Calculated properties

formula	space group	system	functional	remark	result	measured
TiAs	Fm-3m	-	PBE	-	DOS within ~0.2 eV of EF 0.756 states/eV per atom; average electron speed at the Fermi level 4.448 10⁵ m/s	-
ordered ZrGa1.5Al1.5	I-4m2	-	PBE	-	DOS within ~0.2 eV of EF 0.254 states/eV per atom	-
MoSSe	P-3m1	on the lattice of HfSSe	LDA	doubtful	DOS within ~0.2 eV of EF 0.528 states/eV per atom	-
MoNbSe2Te2	P3m1	-	PBE+D3(BJ)	-	DOS within ~0.2 eV of EF 0.582 states/eV per atom; isotropically averaged Drude plasma energy 1.583 eV; Drude ħω_p (ab-plane component) 1.932 eV; unscreened plasma frequency along c 0.239 eV; ⟨ρλ⟩ (orientational average) 35.98 10⁻¹⁶ Ω m²; ρλ perpendicular to the c-axis 24.25 10⁻¹⁶ Ω m²	-
FeCo3	Pmm2	-	PBE	-	DOS within ~0.2 eV of EF 1.103 states/eV per atom; average electron speed at the Fermi level 2.237 10⁵ m/s; electron spin polarization in an energy window around EF -52.49 %; maximum site-projected spin moment 2.409 Bohr magnetons	-
Ti3NiSi4	Pm	-0.75% uniaxial strain along [001]	PBE	-	DOS within ~0.2 eV of EF 0.535 states/eV per atom; strain energy 0.077 meV per atom; applied uniaxial stress (σ > 0 for tension) -0.274 GPa	-
Sc3TiN4	Pm-3m	-	r²SCAN	doubtful	DOS within ~0.2 eV of EF 0.161 states/eV per atom	-
CsCl-type lithium auride	Pm-3m	+2% biaxial strain parallel to (111)	PW91	-	DOS within ~0.2 eV of EF 0.229 states/eV per atom; average electron speed at the Fermi level 11.14 10⁵ m/s; strain energy 4.340 meV per atom; avg. in-plane stress (+ = tension) 2.243 GPa	-
Au3In2	P-3m1	-	PBE	-	DOS within ~0.2 eV of EF 0.296 states/eV per atom	-
ScNbS4	P-6m2	-	r2SCAN+rVV10	-	DOS within ~0.2 eV of EF 0.596 states/eV per atom	-
rock-salt TaC	Fm-3m	-	WC	-	DOS within ~0.2 eV of EF 0.312 states/eV per atom; average electron speed at the Fermi level 9.554 10⁵ m/s	-
SnAl2BaO6	P4/mmm	-	rSCAN	-	DOS within ~0.2 eV of EF 0.162 states/eV per atom	-
ReSb4	P-1	+1% biaxial strain parallel to (100)	PBE	-	DOS within ~0.2 eV of EF 0.350 states/eV per atom	-
AgSi2	I4/mcm	in the CuSi2 lattice	PBEsol	-	DOS within ~0.2 eV of EF 0.429 states/eV per atom	-
NiPt2TiSi4	Pm	uniaxial strain ε = +1% along [010]	LDA	-	DOS within ~0.2 eV of EF 0.572 states/eV per atom	-
lanthanum antimonide (LaSb)	Fm-3m	in the YSb lattice	PBE	-	DOS within ~0.2 eV of EF 0.175 states/eV per atom; average electron speed at the Fermi level 5.018 10⁵ m/s	-
MoVS2Se2	P3m1	+1.5% biaxial strain parallel to (0001)	LDA	-	DOS within ~0.2 eV of EF 0.386 states/eV per atom; electron spin polarization in an energy window around EF -36.65 %; maximum site-projected spin moment 0.645 Bohr magnetons	-
Al2Hf4CN	P-3m1	-	PBE	-	DOS within ~0.2 eV of EF 0.351 states/eV per atom	-
Ir3Fe	Pm-3m	-	PBE	not the ground state	DOS within ~0.2 eV of EF 1.235 states/eV per atom; average electron speed at the Fermi level 2.971 10⁵ m/s; electron spin polarization in an energy window around EF 33.94 %; maximum site-projected spin moment 2.736 Bohr magnetons	-
B20 manganese monosilicide	-	-	PBE	-	DOS within ~0.2 eV of EF 0.596 states/eV per atom; electron spin polarization in an energy window around EF -50.92 %; maximum site-projected spin moment 1.041 Bohr magnetons	ordered moment = 0.4 μB (cubic B20, for Mn, 0 K)
fluorite-type CuAl2	Fm-3m	-	WC	-	DOS within ~0.2 eV of EF 0.282 states/eV per atom; average electron speed at the Fermi level 11.42 10⁵ m/s	-
CoPtAgAl	P4mm	-	vdW-DF-C09	-	DOS within ~0.2 eV of EF 0.950 states/eV per atom; average electron speed at the Fermi level 2.669 10⁵ m/s; electron spin polarization in an energy window around EF -55.71 %; maximum site-projected spin moment 0.999 Bohr magnetons	-
Pd2CoSi6	P-3m1	-	PBE	-	DOS within ~0.2 eV of EF 0.232 states/eV per atom	-
Ag4In2SnSb	Pmm2	at 6 GPa	PBE+D3	-	DOS within ~0.2 eV of EF 0.374 states/eV per atom	-